Computed values

Formula & Space group & System & Theory & Result & experimental value \\
\hline
Fe2O3 & C2/m & - & r2SCAN+U & largest atomic moment 3.91 μB; magnetisation 0.00 T; lead of parallel spins over the best other order -255 meV per magnetic atom & Fe2O3 (maghemite (γ)): saturation magnetisation 0.511 T (297 K); Fe2O3 (α, corundum, R-3c): ordered moment 5 μB (for Fe, approximate, neutron diffraction) \\
Sb₂SeS₂ & R3̄m, no. 166 & - & HSE06 & theoretical least direct gap 0.88 eV & Sb2SeS2 (alloy, Pnma): band gap 1.42 eV (film, optical transmission) \\
V₂TiBaO₆ & Cmc2₁, no. 36 & - & r2SCAN+U & shear modulus 43 GPa; Young's modulus 113 GPa & - \\
ordered CdTe₀.₂₅Se₀.₇₅ & Pmm2, no. 25 & (001)-oriented surface & r2SCAN+rVV10 & surface energy 0.54 J/m² & - \\
NaCaI3 & R-3 & - & r2SCAN & shear modulus 7 GPa; Young's modulus 18 GPa & - \\
RbCuSe & P-6m2 & - & r2SCAN+rVV10 & bulk modulus 41 GPa & - \\
ordered Ga₀.₅Al₀.₅Sb & I4̄2d, no. 122 & - & r2SCAN & electronic permittivity by r2SCAN 12.19 & - \\
GaBeAsTe & Pna2₁, no. 33 & (210)-oriented surface & r2SCAN+rVV10 & surface energy 0.59 J/m² & - \\
α-Zr & P6₃/mmc, no. 194 & (202̄1)-oriented surface & r2SCAN+D4 & work function 3.70 eV & Zr (P63/mmc): work function 4.05 eV (thermionic) \\
C₂₉H₄ & P1̄, no. 2 & - & r2SCAN+rVV10 & magnetic moment 0.00 μB per atom & - \\
Cd₂CuTlSb₂Se₆ & I4̄2m, no. 121 & temperature: 300 & HSE06 & lattice thermal conductivity along c at 300 K by the Boltzmann equation in HSE06 0.28 W/(m K) & - \\
MgCs₂Te₂ & Cmc2₁, no. 36 & - & r2SCAN & electronic permittivity 4.31 & - \\